Computed values

Measurements on unstrained B4Cr (Immm) find a volume of 7.48 Å³/atom (293 K, diffraction). When orthorhombic B4Cr (No. 71) ([100] axis strained uniaxially by -0.8%) is calculated with MACE-MPA-0 (machine-learned potential), the volume is 7.5 Å³/atom.
When tetragonal HfPtRh2 (No. 123) is calculated with MACE-MPA-0 (machine-learned potential) (remark: without LO-TO splitting), the highest zone-center phonon frequency is 181 cm-1.
When tetragonal Au4Cd2La5Y (No. 107) is calculated with MACE-MPA-0 (machine-learned potential), the volume is 27.6 Å³/atom.
When Sn3S2Se (Immm) is calculated with optB88-vdW, the volume is 26.8 Å³/atom.
In experiments on AlN (F-43m), the band gap is 5.34 eV (zincblende). We ran optB88-vdW on zinc-blende AlN and found that its computed band gap is 3.55 eV.
When trigonal Cd2MgO4Zn (No. 156) is calculated with PET-MAD-S 1.6 (machine-learned potential), the volume is 13.9 Å³/atom.
When KNaPb2Br6 (R3) is calculated with LAK (remark: doubtful: it includes the strain energy of another functional's geometry), the formation energy is -1.58 eV/atom.
We ran DFT-r2SCAN on trigonal AlCo2Ge2 (No. 164) and found that its density of states within about 0.2 eV of the Fermi level is 0.375 states/eV per atom.
We ran DFT-HSE06 on tetragonal AgMg4Rb3Sb4 (No. 107) and found that its hole mass (harmonic mean over directions) is 0.290 m_e.
When orthorhombic NNb2Ta (No. 65) is calculated with DFT-r2SCAN, the density of states within about 0.2 eV of the Fermi level is 0.571 states/eV per atom and the mean Fermi velocity is 4.030 10⁵ m/s.
When KCaClBr2 (Cmcm) is calculated with TM, the hole mass (harmonic mean over directions) is 1.385 m_e.
We ran DFT (LDA) on tetragonal GeIn2MgN4 (No. 121) (biaxial ε∥ = -0.5%, (100) plane) and found that its computed band gap is 0.96 eV.